{"formula": "RuZnB4", "sg": "Pmm2", "case": "(110) surface, 4.9 Å film", "xc": "GGA-PBE", "workfunction [eV]": 4.41}
{"formula": "CaF2-type NiSi2 (110)", "case": "t_film = 7.6 Å", "xc": "GGA-PBEsol", "workfunction [eV]": 4.67, "lab value": "NiSi2 (Fm-3m): work function = 5.03 eV"}
{"formula": "RuPd4AlI2", "sg": "I4/mmm", "case": "sheet, 2 layers", "xc": "PBE+D3(BJ)", "workfunction [eV]": 4.72}
{"formula": "B2 P1 Sb1 (11-20)", "sg": "P3m1", "case": "t_film = 5.2 Å", "xc": "revPBE", "workfunction [eV]": 5.26}
{"formula": "zirconium sulfide (ZrS2)", "case": "neutral S vacancy (V_S) in a sheet, simulation box of 36 atoms", "xc": "GGA-PBE", "workfunction [eV]": 5.19}
{"formula": "vanadium phosphide (VP)", "case": "(10-10) surface slab, thickness ≈ 8 Å", "xc": "GGA-PBEsol", "workfunction [eV]": 4.83}
{"formula": "molybdenum oxide (MoO2)", "sg": "Fd-3m", "case": "(001) surface, t_film = 8.1 Å", "xc": "BLYP", "remark": "doubtful", "workfunction [eV]": 4.14, "lab value": "MoO2 (P21/c): work function = 5.9 eV (photoemission spectroscopy)"}
{"formula": "WMoGeSi3", "sg": "Amm2", "case": "(010) surface, 4.6 Å film", "xc": "GGA-PBEsol", "workfunction [eV]": 4.42}
{"formula": "intermetallic PtNiCuAl2 (11-20)", "sg": "P3m1", "case": "t_film = 8.1 Å", "xc": "GGA-PBEsol", "workfunction [eV]": 4.75}
{"formula": "titanium molybdenum carbide (TiMoC)", "sg": "P3m1", "case": "(11-20) surface, t_film = 4.5 Å", "xc": "GGA-PBE", "workfunction [eV]": 3.54}
{"formula": "intermetallic CoCu4 (100)", "sg": "C2/m", "case": "t_film = 7.3 Å", "xc": "GGA-PBEsol", "workfunction [eV]": 4.77}
{"formula": "TaP4", "sg": "P4/mmm", "case": "(101) surface, 5.4 Å film", "xc": "GGA-PBE", "workfunction [eV]": 4.68}
{"formula": "Fe", "case": "(0001) surface slab, thickness ≈ 10 Å", "xc": "optB88-vdW", "remark": "doubtful", "workfunction [eV]": 5.42}
{"formula": "cubic TaC (001)", "case": "t_film = 6.7 Å", "xc": "revPBE", "workfunction [eV]": 3.42, "lab value": "work function = 4.3 eV ((001) face, experiment quoted from Aizawa)"}
{"formula": "tetragonal TiH2 (101)", "case": "t_film = 12.6 Å", "xc": "GGA-PBEsol", "workfunction [eV]": 4.24}
{"formula": "TaSeS", "case": "sheet", "xc": "r²SCAN", "remark": "doubtful", "workfunction [eV]": 5.70}